crystal & space group & system & functional & remark & result & observed \\
\hline
GaAl4Sb5 & Imm2 & - & MACE-MPA-0 (machine-learned potential) & - & cell volume per atom 29.9 A^3/atom & - \\
NiCoFe$_6$ & P4/mmm & - & GGA-PBEsol & - & E$_{form}$ 0.01 eV atom⁻¹ & - \\
Zn$_2$AuCuGe$_2$ & R3m & - & PET-OMat-S (machine-learned potential) & - & cell volume per atom 17.8 A^3/atom & - \\
Nb$_5$TaP$_6$ & Pmm2 & - & GGA-PBE & doubtful: it includes the strain energy of another functional's geometry & E$_{form}$ -0.99 eV atom⁻¹ & - \\
Ge2SbGaTe5 & P3m1 & P3m1 order with 10% unlike pairs & rVV10 & - & E$_{form}$ -0.11 eV atom⁻¹ & - \\
Li3Ag3Sn2 & Pmm2 & -2% biaxial strain in the (001) plane & PET-OMAD-S (machine-learned potential) & - & strain energy per atom 5.718 meV atom⁻¹; mean biaxial stress (tension positive) -2.567 GPa & - \\
rocksalt magnesium sulfide & - & under biaxial strain of +1.5% in the (001) plane & GGA-PBE & without LO-TO splitting & top zone-centre optical mode 250 cm^-1 & unstrained MgS (Fm-3m): highest zone-centre phonon 240 cm⁻¹ (infrared spectroscopy) \\
WS$_3$ (tungsten trisulfide) & P4/nmm & - & GGA-PBEsol & - & cell volume per atom 29.0 A^3/atom & - \\